Q: What does r²SCAN+SOC give for In4BN4Sb (#160) (at 3 GPa)?
A: The calculated band gap is 0.0 eV.

Q: What does HSEsol+SOC give for Ru3NbTa (#63)?
A: The calculated band gap is 0.0 eV.

Task: estimate the Hartree-Fock+SOC result for ordered Cd0.25Hg0.25Zn0.5S (#111) (+3.6% shear strain between [110] and [001]).
Answer: calculated band gap 8.0 eV

Q: What does GFN1-xTB (tight binding) give for ZrSe2 (P63/mmc) (remark: doubtful: it relaxed to a cell whose proportions differ from the given one's by over 8%)?
A: The calculated band gap is 0.0 eV.
As measured, ZrSe2 (P-3m1) has a band gap of 1.12 eV (single crystal, optical absorption).